Crystal & Space group & System & measured & Method & Remark & Result \\
\hline
monoclinic ordered NaHf0.5Zr1.5N3 & Cm, #8 & - & - & MACE-MPA-0 (machine-learned potential) & - & bulk modulus 122 GPa \\
orthorhombic ordered Mg0.4Zn0.6S0.8Se0.2 & Imm2, #44 & - & - & PBEsol+U & - & electron effective mass 0.19 electron masses \\
TiIrRhSn & I-4m2 & - & - & AM05 & - & volume 15.3 Å³ per atom \\
rhombohedral O3Sc2 & R-3c, #167 & - & O3Sc2 (Ia-3): volume 11.96 Å³/atom (diffraction) & PBEsol & - & volume 11.5 Å³ per atom \\
LiRh & P-6m2 & - & a = 2.649, c = 4.357 Å (WC type) & r²SCAN & doubtful: two programs disagree under PBEsol & lattice constant c 4.321 Å \\
orthorhombic Br3ClCsMgRb & Imm2, #44 & - & - & r²SCAN & doubtful & hole mass (harmonic mean over directions) 2.308 m_e \\
hexagonal B6NbTa2 & P6/mmm, #191 & - & - & SevenNet-0 (machine-learned potential) & - & lowest optical phonon at the zone centre (negative if imaginary) 76.34 cm⁻¹ \\
Pt4AuCu & P4/mmm & - & - & HSE06 & doubtful: it includes the strain energy of another functional's geometry & formation energy -0.04 eV per atom \\
monoclinic Ge4TaV & C2/m, #12 & at 5 GPa & - & LDA (VWN) & - & density of states within about 0.2 eV of the Fermi level 0.347 states/eV per atom \\
KBrCl2 & R-3m & on the lattice of RbBrCl2 & - & HSE06 & - & calculated smallest direct gap 3.972 eV \\
Zr3AgZn2 & P4/mmm & - & - & PET-MAD-S 1.6 (machine-learned potential) & - & shear modulus (Hill average) 23.73 GPa; Young's modulus (Hill average) 66.26 GPa; elastic constant C11 121.2 GPa; elastic constant C12 99.86 GPa; elastic constant C13 101.9 GPa; elastic constant C33 109.7 GPa \\
orthorhombic CdGeO4Zn & Imma, #74 & - & - & r²SCAN & doubtful: two programs disagree under PBEsol & hole mass (harmonic mean over directions) 1.510 m_e \\
TiMn2Ga & Fm-3m & -2.4% biaxial strain in the (001) plane & - & r²SCAN & doubtful & density 6.763 g/cm³; mean distance to the nearest neighbour 2.629 Å; shortest distance from Ga to its first shell of neighbours 2.629 Å; longest distance from Ga to its first shell of neighbours 2.629 Å; strain normal to the (001) plane 2.919 % \\
tetragonal Cu2TiY & P4/mmm, #123 & - & - & r²SCAN & - & Drude plasma energy (along c) 3.220 eV; resistivity times mean free path, ρλ (mean over directions) 11.85 10⁻¹⁶ Ω m²; resistivity times mean free path, ρλ (in the basal plane) 10.67 10⁻¹⁶ Ω m²; resistivity times mean free path, ρλ (along c) 15.21 10⁻¹⁶ Ω m² \\
rock-salt NY & - & +1.5% [001] uniaxial strain & - & TM & - & energy relative to the unstrained cell 2.856 meV/atom; uniaxial stress, positive in tension 4.269 GPa \\
Ni9Cu2Ag & C2/m & - & - & r²SCAN & - & density 9.407 g/cm³; mean distance to the nearest neighbour 2.448 Å; lattice constant a 4.349 Å; lattice constant b 7.533 Å; lattice constant c 8.351 Å; β of the conventional cell 100.0 ° \\
monoclinic Au2HgSSe3Si & Cm, #8 & fixed Ag2HgSiSSe3 cell & - & HSE06 & - & calculated band gap 1.11 eV \\
orthorhombic Ba6S3Se5Zr & Fmm2, #42 & - & - & LDA & doubtful: it includes the strain energy of another functional's geometry & formation energy -1.97 eV per atom \\
CdInAlSe4 & I-4 & - & - & PBEsol & - & long-wavelength refractive index (mean over directions) 2.674 \\
monoclinic N4S5 & P21, #4 & - & - & rVV10 & - & bulk modulus 13 GPa \\
tetragonal CdIr5 & P4/mmm, #123 & - & - & PET-OMat-S (machine-learned potential) & - & shear modulus (Hill average) 119.9 GPa; Young's modulus (Hill average) 310.0 GPa; elastic constant C11 481.3 GPa; elastic constant C12 129.1 GPa; elastic constant C13 165.2 GPa; elastic constant C33 373.2 GPa \\
cubic FrI6InLuRb & F-43m, #216 & - & - & r²SCAN & - & volume 49.4 Å³ per atom \\
MgHg4STe4 & Imm2 & -2% uniaxial strain along [001] & - & HISS & - & volume 31.9 Å³ per atom \\
tetragonal P2Ti2YZr & I4mm, #107 & - & - & PBEsol+DMFT & - & largest lasting moment of a d shell in the paramagnet 0.234 μB; largest instantaneous moment of a d shell 1.645 μB; mass enhancement of the quasiparticles 1.171 \\